First-principles data

When NaVOBr3Cl [P1] is calculated with HSE, the theoretical E_g^dir is 1.746 eV.

When Hg6 S1 Te5 [C222, #21] is calculated with r²SCANh (remark: doubtful: the k-points may have missed a band edge, or a crossing of bands), the theoretical E_g^dir is 0.162 eV.

When ordered Mg₀.₆Hg₀.₄O [C2/m, #12] is calculated with r²SCAN, the theoretical E_g^dir is 0.419 eV.

When Bi1 Br6 Fr1 [R3̄, #148] ((112̄0) plane strained biaxially by +2.25%, remaining dimensions unchanged) is calculated with HSE, the theoretical E_g^dir is 1.354 eV.

We ran GW (G0W0@r²SCAN) on ordered In₀.₂₅Al₀.₇₅N [P3m1, #156] (P = 4 GPa) and found that its theoretical E_g^dir is 2.920 eV.

We ran GGA-PBEsol on Pb2OSe [I-42d] (remark: doubtful: the gap is so narrow that the bands may be crossed or inverted) and found that its theoretical E_g^dir is 0.083 eV.

When monoclinic NiP₂ is calculated with WC, the theoretical E_g^dir is 0.366 eV. Measurements on NiP2 (C2/c) find an optical gap of 0.73 eV (300 K, direct).

When In2 Rb1 Se4 Tl1 [P6̄m2, #187] is calculated with PBEsol+SOC, the theoretical E_g^dir is 0.867 eV.

When Cs2TlCl3 [Immm] is calculated with RS-DDH, the theoretical E_g^dir is 6.607 eV.

We ran HSE on Ba1 Pd1 Te1 [P6̄m2, #187] (remark: doubtful) and found that its theoretical E_g^dir is 1.141 eV.

When ordered MgPbS₀.₅Se₁.₅ [P3m1, #156] (at the lattice parameters of Mg₂Hg₂SSe₃) is calculated with HSE, the theoretical E_g^dir is 1.680 eV.

When Bi1 K1 S1 Se1 [R3m, #160] is calculated with evGW@r²SCAN, the theoretical E_g^dir is 2.675 eV.

We ran GGA-PBEsol on ordered Al₀.₂₅In₀.₇₅P [P4̄3m, #215] (-2% axial strain in the [111] direction) and found that its theoretical E_g^dir is 1.140 eV. Measurements on Al0.25In0.75P (alloy, P63mc) find a band gap of 2.05 eV (nanostructure, 300 K, cathodoluminescence).

When full-Heusler Sr₂AuBi is calculated with MS2, the theoretical E_g^dir is 0.417 eV.

We ran LC-ωPBE on rutile (TiO₂) and found that its theoretical E_g^dir is 8.774 eV. In experiments on it, the smallest direct gap is 3.2 eV (rutile).

When Rb2NaInBr4 [P2/m] is calculated with RS-DDH, the theoretical E_g^dir is 4.918 eV.